First-principles data

We ran PBEsol on Ge2Ni [No. 64] (-2% biaxial strain in the (001) plane) and found that its V/N is 14 Å3/atom.

When rock salt AsY is calculated with PBEsol, the V/N is 24 Å3/atom. Experiment gives AsY (Fm-3m) a volume of 24.21 Å³/atom (diffraction).

We ran PBE on purple plague (AuAl2) [Fm-3m] (+0.75% uniaxial strain along [001]) and found that its V/N is 19 Å3/atom. Experiment gives unstrained AuAl2 (Fm-3m) a volume of 18.00 Å³/atom (diffraction).

We ran PET-OMat-S (machine-learned potential) on EuIn2Si2 [No. 99] (-1.2% uniaxial strain along [001]) and found that its V/N is 29 Å3/atom.

We ran GFN1-xTB (tight binding) on Pt and found that its V/N is 17 Å3/atom. Experimentally, it has a volume of 15.08 Å³/atom (diffraction).

We ran PBE on CuAu-I ordered As2GaIn [No. 115] (+3% uniaxial strain along [110]) and found that its V/N is 27 Å3/atom.

When AlBa2O6Ta [No. 123] (+2% biaxial strain in the (001) plane) is calculated with MACE-MPA-0 (machine-learned potential), the V/N is 14 Å3/atom.

We ran PBEsol on 4H-SZn (-2.25% biaxial strain in the (0001) plane) and found that its V/N is 19 Å3/atom. As measured, unstrained SZn (4-layer polytype, P63mc) has a volume of 19.81 Å³/atom (diffraction).

When Pb2HfSnO6 [I4mm] (at 6 GPa) is calculated with LDA, the V/N is 13 Å3/atom.

When antifluorite Cl6K2Pt is calculated with PBEsol, the V/N is 25 Å3/atom. Measurements on it find a volume of 24.95 Å³/atom (8 K, diffraction).

We ran GFN1-xTB (tight binding) on InN [P-6m2] and found that its V/N is 15 Å3/atom. As measured, InN (P63mc) has a volume of 15.39 Å³/atom (diffraction).

We ran PBEsol+D3(BJ) on CNa2O3 [No. 12] and found that its V/N is 11 Å3/atom. Experiment gives it a volume of 11.52 Å³/atom (diffraction).